DFT results

- Ag (metallic silver): PBE+D3 cell volume per atom 16.9 Å³ per atom; vs lab value: volume = 17.05 Å³/atom (293 K, diffraction)
- Mg7Si4O14(OH)2 (No. 5): LAK cell volume per atom 9.3 Å³ per atom; vs lab value: Mg7Si4O14(OH)2 (Pmma): volume = 9.28 Å³/atom (diffraction)
- Ba3Dy2P4S16 (No. 60): r2SCANh cell volume per atom 25.3 Å³ per atom; vs lab value: volume = 24.72 Å³/atom (293 K, diffraction)
- CsErZnSe3 (No. 63): r2SCANh cell volume per atom 30.0 Å³ per atom; vs lab value: volume = 29.45 Å³/atom (153 K, diffraction)
- hexagonal iron monogermanide (No. 191): optB86b-vdW cell volume per atom 14.1 Å³ per atom; vs lab value: FeGe (P213): volume = 12.89 Å³/atom (diffraction)
- Ba6Al4(B6O13)(B6O14)(BO3)2 (No. 2): DFT-r2SCAN cell volume per atom 12.6 Å³ per atom; vs lab value: volume = 12.44 Å³/atom (290 K, diffraction)
- sillenite-type Bi12GeO20: vdW-DF3-opt2 cell volume per atom 15.9 Å³ per atom; vs lab value: volume = 15.82 Å³/atom (diffraction)
- La4Cu6MnS10 (No. 2): LAK cell volume per atom 20.5 Å³ per atom; vs lab value: volume = 19.36 Å³/atom (diffraction)
- Mg3(BO3)2 (Pnnm): r2SCAN+D4 cell volume per atom 9.2 Å³ per atom; vs lab value: volume = 9.29 Å³/atom (diffraction)
- NaCl-type neodymium(III) nitride: LAK cell volume per atom 17.6 Å³ per atom; vs lab value: volume = 16.87 Å³/atom (diffraction)
- Mo5Ge3 (No. 193): DFT-PBEsol cell volume per atom 15.0 Å³ per atom
- dhcp lanthanum metal (No. 194): vdW-DF2 cell volume per atom 40.9 Å³ per atom; vs lab value: volume = 37.42 Å³/atom (diffraction)
- cubic Laves phase HfMo2: OFR2 cell volume per atom 17.6 Å³ per atom; vs lab value: volume = 17.90 Å³/atom (diffraction)
- Ga2SnGeS6 (Fdd2): rev-vdW-DF2 cell volume per atom 23.8 Å³ per atom; vs lab value: volume = 23.79 Å³/atom (298 K, diffraction)
- Ba2YGaTe5 (No. 36): DFT-HSE06 cell volume per atom 36.1 Å³ per atom; vs lab value: volume = 34.73 Å³/atom (153 K, diffraction)
- tetragonal zircon BiVO4 (I41/amd): DFT-r2SCAN cell volume per atom 14.3 Å³ per atom; vs lab value: volume = 14.63 Å³/atom (diffraction)